## Hf₂ZrTiO₈ in Pm
DFT-HSE06 results
calculated widest gap near the Fermi level: 4.711 eV
calculated gap between filled and empty levels: 4.711 eV

## In₂AlGaS₆ in R3, lead dopant on an indium site (Pb_In) (site 1 of 2), 1 out of 6
revPBE results
calculated widest gap near the Fermi level: 0.299 eV
calculated gap between filled and empty levels: 0.000 eV

## ferroelectric LiTaO₃ in R3c, neutral lithium monovacancy (V_Li), 40-atom simulation cell
WC results
calculated widest gap near the Fermi level: 3.397 eV
calculated gap between filled and empty levels: 0.000 eV
measured: undoped LiTaO3 (R3c): band gap 4.8 eV (powder, UV-vis diffuse reflectance)

## O3-type NaCrS₂, neutral sulfur monovacancy (V_S), 28-atom simulation cell
DFT-PBEsol results
remark: doubtful
calculated widest gap near the Fermi level: 0.373 eV

## hexagonal La₂O₃, neutral oxygen monovacancy (V_O) (6-fold site), 30-atom simulation cell
HSE06@PBE results
calculated widest gap near the Fermi level: 4.038 eV
calculated gap between filled and empty levels: 1.140 eV
measured: undoped La2O3 (P-3m1): band gap 6.0 eV (indirect, approximate)

## SnGe₂SiO₈ in Cmm2
PBE0@PBE results
calculated widest gap near the Fermi level: 4.381 eV
calculated gap between filled and empty levels: 4.381 eV

## H3OCl, S substituting for O in a sheet, 1 in 4
DFT-HSE06 results
calculated widest gap near the Fermi level: 6.942 eV
calculated gap between filled and empty levels: 6.942 eV

## WMoSeTe₃ in P3m1, neutral tellurium monovacancy (V_Te) (site 1 of 3), 24-atom simulation cell
HSE06@PBE results
remark: doubtful: the step to a band edge, which was taken from another method's bands, may not hold here
calculated widest gap near the Fermi level: 0.636 eV
calculated gap between filled and empty levels: 0.636 eV